First-principles data

| Compound | Symmetry | System | experiment | Theory | Remark | Cell volume per atom [A^3/atom] |
|---|---|---|---|---|---|---|
| VFe | No. 221 | - | volume = 12.32 Å³/atom (diffraction) | PBEsol | - | 11.4 |
| CuFeOTe | No. 156 | - | - | PBE | not the ground state | 17.3 |
| CoFeCr4S8 | F-43m | - | - | PBEsol | not the ground state; doubtful | 15.9 |
| Rb2HgF4 | No. 139 | under 0.5 GPa pressure | - | PBEsol | - | 20.3 |
| YAl2Ge2 | P-3m1 | - | volume = 20.52 Å³/atom (diffraction) | PBE | - | 21.2 |
| ordered Ga0.2Al0.8As | No. 160 | -1.2% [0001] uniaxial strain | - | LDA | - | 22.1 |
| YLi3 | No. 225 | - | - | r2SCAN | - | 23.6 |
| ordered Ge0.1875Si0.8125 | No. 8 | - | - | GFN1-xTB (tight binding) | - | 22.4 |
| Ta4WC5 | No. 166 | - | - | PBE | - | 11.0 |
| Ca2In2O5 | No. 46 | +0.5% biaxial strain parallel to (001) | - | PBE | - | 14.7 |
| W3ZrSe8 | No. 25 | +1% [001] uniaxial strain | - | PBE+D3(BJ) | - | 20.8 |
| Al2B2N3As | No. 160 | - | - | PBE+D3(BJ) | - | 10.2 |
| TiNbMo4 | P2/m | - | - | PBE | - | 16.1 |
| Ti2MoCN2 | No. 164 | +2.4% [1-100] uniaxial strain | - | MACE-MPA-0 (machine-learned potential) | - | 10.1 |
| HfZrPdPtSi2 | No. 26 | -0.8% biaxial strain parallel to (010) | - | CHGNet 0.3.0 (machine-learned potential) | - | 16.4 |
| Ga2AlSbAs2 | No. 44 | - | - | PBE | - | 25.8 |
| Rb5CuSe3 | P-62m | +2% biaxial strain in the (11-20) plane | - | r2SCAN | - | 40.9 |
| Zr2Nb3N5 | No. 166 | under 1.5 GPa pressure | - | PBE | - | 11.2 |
| CoFe | No. 65 | under 8 GPa pressure | CoFe (Pm-3m) at ambient pressure: volume = 11.66 Å³/atom (diffraction) | PET-OMat-S (machine-learned potential) | - | 10.9 |
| matlockite-type BaFCl | No. 129 | -0.5% [110] uniaxial strain | unstrained BaFCl (P4/nmm): volume = 23.56 Å³/atom (diffraction) | AM05 | - | 23.5 |
| Ta2NiS5 | Cmcm | - | - | PBE+D3(BJ) | - | 18.9 |
| PdTeSe | No. 14 | -0.8% [001] uniaxial strain | - | PBEsol | doubtful: this method may have relaxed the cell to another structure than the given one | 22.0 |
| NbWS4 | No. 8 | - | - | rev-vdW-DF2 | - | 18.4 |
| EuPbTe2 | No. 166 | - | - | PBE | - | 35.6 |
| B1 NaBr | - | - | volume = 26.64 Å³/atom (diffraction) | PBE+D3(BJ) | - | 25.6 |
| Ga5Al2SbAs6 | No. 160 | under 2 GPa pressure | - | PBEsol | - | 23.0 |
| zinc-blende ZnS | F-43m | - | volume = 19.09 Å³/atom (diffraction) | PET-OMAD-S (machine-learned potential) | - | 19.2 |
| La2ScTiO6 | Fm-3m | - | - | MACE-MPA-0 (machine-learned potential) | - | 12.8 |
| MoZr2TiSi8 | Amm2 | - | - | r2SCAN | - | 15.4 |
| NbW3O8 | Cm | - | - | PBEsol | - | 12.3 |
| KNaMg2As2 | No. 99 | - | - | PBE | - | 25.7 |
| Ag3AsO3 | No. 161 | - | - | SevenNet-0 (machine-learned potential) | - | 14.5 |